## HfZr6In [Amm2], uniaxial strain ε = +1.6% along [001]
r2SCAN+SOC results
average DOS within approximately ±0.4 eV of the Fermi level: 1.167 states/eV per atom

## Ba2CdWO6 [Fm-3m], fixed Ba2MnWO6 cell
GGA-PBEsol results
Poisson's ratio (Voigt–Reuss–Hill average): 0.329
polycrystalline longitudinal sound velocity: 5.874 km s⁻¹
transverse wave speed cT in a polycrystalline solid: 2.963 km s⁻¹
Debye temperature ΘD from the average sound velocity: 415.1 K

## RuP4 [C222_1]
r2SCAN+rVV10 results
hole effective mass (harmonic mean over directions): 0.378 m0

## Mg2Hg3SSe4 [R3m]
MACE-MPA-0 (machine-learned potential) results
c44: 11.80 GPa
Poisson's ratio (Voigt–Reuss–Hill average): 0.351
polycrystalline longitudinal sound velocity: 3.232 km s⁻¹
transverse wave speed cT in a polycrystalline solid: 1.548 km s⁻¹
Debye temperature ΘD from the average sound velocity: 169.3 K

## Cu2AlBSe4 [I-4]
OFR2 results
computed minimum direct band gap: 1.522 eV

## Sn2H2Cl4 [P21/c]
LDA results
remark: doubtful: it relaxed to a cell whose proportions differ from the given one's by over 8%
hole effective mass (harmonic mean over directions): 1.056 m0

## CaMnO2 [P4/mmm], spins parallel
HSE results
net magnetization: 0.87 Bohr magnetons per atom

## C6H6 [Pbca], +0.75% biaxial strain in the (010) plane
r2SCAN+D3(BJ) results
mean atomic volume: 9.3 Å^3/atom
experimental value: unstrained C6H6 (Pbca): volume = 10.30 Å³/atom (150 K, diffraction)

## K5AgO2Se [P4/mmm], uniaxial strain ε = -2% along [001]
GGA-PBEsol results
remark: doubtful
electron effective mass m*: 0.56 m0

## alpha-Bi2SeO5 [Aem2], +1.5% biaxial strain in the (010) plane
rVV10 results
mean atomic volume: 16.7 Å^3/atom
experimental value: unstrained Bi2SeO5 (Aem2): volume = 15.91 Å³/atom (293 K, diffraction)

## AuSn [P4/mmm]
GGA-PBEsol results
unit-cell edge length a: 3.444 Å
lattice parameter c: 3.568 Å
density ρ: 12.39 g/cm^3
mean nearest-neighbour (NN) spacing: 3.019 Å
shortest Au nearest-neighbor distance: 3.019 Å
experimental value: AuSn (δ, P63/mmc): density = 11700 kg/m³

## Ta2Zn [Fmmm], uniaxial strain ε = -1% along [010]
GGA-PBEsol results
average DOS within approximately ±0.2 eV of the Fermi level: 0.795 states/eV per atom
average Fermi velocity: 4.525 10⁵ m/s
ΔE vs. the undeformed cell: 0.892 meV atom⁻¹
uniaxial stress (tension positive): -1.724 GPa

## Ti2HfVN4 [R3m], +3% (0001) biaxial strain
GFN1-xTB (tight binding) results
remark: doubtful: it relaxed to a cell whose proportions differ from the given one's by over 8%
ΔE vs. the undeformed cell: 24.02 meV atom⁻¹
mean in-plane stress σ∥ (positive = tensile): 12.87 GPa

## TaCo [P4/mmm]
HSE results
computed bandgap energy: 0.00 eV

## MgVN2 [R-3m], spin-unpolarized
LDA results
average DOS within approximately ±0.4 eV of the Fermi level: 0.491 states/eV per atom

## HgSnSe [P3m1]
HSE results
computed bandgap energy: 0.00 eV

## AlAsS4 [I-4]
r²SCAN results
bulk modulus B0: 23 GPa

## MgSc4Al5 [P4/mmm], +3% (001) biaxial strain
r2SCAN+D3(BJ) results
average DOS within approximately ±0.2 eV of the Fermi level: 0.564 states/eV per atom
ΔE vs. the undeformed cell: 5.925 meV atom⁻¹
mean in-plane stress σ∥ (positive = tensile): 0.700 GPa

## Li2CdGeS3Se [Cm]
r²SCAN results
bulk modulus B0: 43 GPa

## Au, -1.5% (111) biaxial strain
r²SCAN results
Im(ñ) at 193 nm: 1.313

## C18H15BrF3NO [P1]
HSE06+D3(BJ) results
remark: doubtful: it includes the strain energy of another functional's geometry
formation energy: -0.27 eV per atom

## HfTiSnS6 [P3m1]
r2SCAN+rVV10 results
electron effective mass m*: 0.99 m0

## MgMn3Te4 [P-43m]
r²SCAN results
remark: not the ground state; without LO-TO splitting
highest-frequency Γ mode without LO–TO splitting: 240 cm^-1

## Sr3Cu2Zn2As4 [P-3m1]
LDA results
average DOS within approximately ±0.4 eV of the Fermi level: 0.104 states/eV per atom